PBE+D3(BJ) gives ordered MoSSe0.5Te0.5 [P3m1] a formation energy of -0.7 eV/atom.

GGA-PBEsol predicts that NbMo2Se4 [C2/m] (+1% uniaxial strain along [001]) has a density of states within about 0.2 eV of the Fermi level of 0.554 states/eV per atom, an energy relative to the unstrained cell of 0.642 meV/atom and a uniaxial stress, positive in tension of 1.328 GPa.

rigid-ion Morse (force field) predicts that ordered Mg0.4Zn0.6O [R3m] has a bulk modulus of 139 GPa.

rVV10 predicts that antimony trisulfide (Sb2S3) [R-3m] has a calculated band gap of 0.3 eV. In the lab, Sb2S3 (orthorhombic stibnite, Pnma) shows a band gap of 1.7 eV (single crystal, optical absorption).